At the GGA-PBEsol level, Ca6S5 (C2/m) (remark: without LO-TO splitting) shows a top optical phonon of 264 cm-1.
At the r2SCAN+rVV10 level, SiO2 (I-42d) (remark: doubtful: it includes the strain energy of another functional's geometry) shows an energy of formation of -3.07 eV/atom. Measurements on SiO2 (P3121) find a formation enthalpy of -910.9 kJ/mol, or -3.147 eV/atom (298 K, Kubaschewski thermochemical tables).
At the N12 level, AlAsInP (#160) shows a volume of 23.6 Å³/atom.
At the SevenNet-l3i5 (machine-learned potential) level, Nb5Ti (#65) (remark: doubtful: it relaxed to a cell whose proportions differ from the given one's by over 8%) shows a volume of 18.1 Å³/atom.
At the r2SCAN meta-GGA level, AuBi4In3 (#121) (on the lattice of In3AuSb4) shows a mean distance to the nearest neighbour of 2.747 Å and a mean distance from the Bi site to its 4 nearest neighbours of 2.799 Å.
At the rVV10 level, Pt2Se4Te2V (#12) shows a volume of 23.8 Å³/atom.
According to PBEsol+DMFT, MgZrPdAl (F-43m) has a largest lasting moment of a d shell in the paramagnet of 0.023 μB, a largest instantaneous moment of a d shell of 0.742 μB and a mass enhancement of the quasiparticles of 1.009.
According to MACE-MPA-0 (machine-learned potential), yttrium tantalate (#119) has a volume of 15.2 Å³/atom. When YTaO4 (P2/c) is measured, the volume is 12.21 Å³/atom (diffraction).
According to PET-OMat-S (machine-learned potential), CuNiTaZn (#216) has a bulk modulus of 168 GPa.
At the GGA-PBEsol level, PPdRu (#129) shows a density of states within about 0.2 eV of the Fermi level of 0.764 states/eV per atom, a shear modulus (Hill average) of 31.14 GPa, a Young's modulus (Hill average) of 88.38 GPa, an elastic constant C11 of 239.4 GPa, an elastic constant C12 of 115.2 GPa and an elastic constant C13 of 172.5 GPa.
According to PET-OMAD-S (machine-learned potential), As3Cs2K2Mg4Sb (#107) (+1.5% biaxial strain in the (001) plane) has a volume of 30.4 Å³/atom.
At the SevenNet-0+D3(BJ) (machine-learned potential) level, Al3Ga3InP4Sb3 (#8) (-3% biaxial strain in the (001) plane) shows an energy relative to the unstrained cell of 11.75 meV/atom and a mean in-plane stress, positive in tension of -2.637 GPa.
At the MS-B86bl level, AlO3V (#148) shows a largest spin moment on one atom of 1.859 μB.
According to DFT-LDA, SSeTe2Zr2 (#44) has a density of states within about 0.2 eV of the Fermi level of 0.228 states/eV per atom.
According to MS0, Ba2CaF6 (Immm) has an energy of formation of -3.97 eV/atom.
According to GGA-PBEsol, CdInPSe (#160) has a volume of 26.7 Å³/atom.